Calculated properties

| formula | symmetry | system | method | remark | result | measured |
|---|---|---|---|---|---|---|
| Te3Se4 | C2/m | at 3 GPa | r2SCAN+D3(BJ) | - | V/N 27.3 Å3/atom | - |
| HfRu2Cu | P4/mmm | at 4 GPa | HSE06 | - | density of states N(E) averaged over approximately E_F ± 0.2 eV 0.609 states/eV per atom; Fermi-surface average of v_F 7.073 10⁵ m/s | - |
| ZrSnPt2S8 | C2/m | - | r2SCAN | - | reciprocal of the direction-averaged inverse hole effective mass 0.851 m_e | - |
| HfTiTa2Si4 | Pmmm | on the lattice of HfTiV2Si4 | rMS-RPBEl | - | density of states N(E) averaged over approximately E_F ± 0.2 eV 0.454 states/eV per atom | - |
| Ag3VSe4 | Imm2 | - | vdW-DF-cx | - | density of states N(E) averaged over approximately E_F ± 0.4 eV 0.317 states/eV per atom; spin polarization ratio near the Fermi energy -6.47 %; maximum local spin moment 0.651 μ_B | - |
| CrSi2 | P4/mmm | - | r2SCAN | not the ground state | bulk modulus B 161 GPa | CrSi2 (P6222): bulk modulus 172 GPa (single crystal) |
| beta-CuAlO2 | - | - | PBEsol | - | ΔE_f -1.95 eV per atom | - |
| Cu3GeTe2 | P63/mmc | - | HSE06 | - | density of states N(E) averaged over approximately E_F ± 0.4 eV 0.246 states/eV per atom | - |
| YP5 | P21/m | - | M06-2X | - | calculated min. direct gap 3.466 eV | - |
| FePd2Se2 | Ibam | -0.8% uniaxial strain along [010] | PBEsol | - | lattice constant a 5.874 angstrom; lattice parameter b 10.35 angstrom; length of lattice vector c 5.017 angstrom; theoretical density 9.293 g/cc; ⟨d_NN⟩ 2.362 angstrom; shortest Fe nearest-neighbour distance 2.287 angstrom | FePd2Se2 (Ibam): a = 5.96, b = 10.576, c = 5.078 Å (single crystal, 295 K, single-crystal X-ray diffraction, on the paper's own axes) |
| Cs3K2AgSb2 | R-3m | -3.6% biaxial strain in the (10-10) plane | HSE06 | - | calculated bandgap energy 1.70 eV | - |
| BaCu3O4 | Cmmm | - | r2SCAN | - | lattice constant a 5.518 angstrom; lattice parameter b 10.99 angstrom; length of lattice vector c 3.945 angstrom; theoretical density 5.440 g/cc; ⟨d_NN⟩ 2.032 angstrom; shortest Ba nearest-neighbour distance 2.807 angstrom | a = 5.54, b = 10.97, c = 3.94 Å (diffraction, on the paper's own axes) |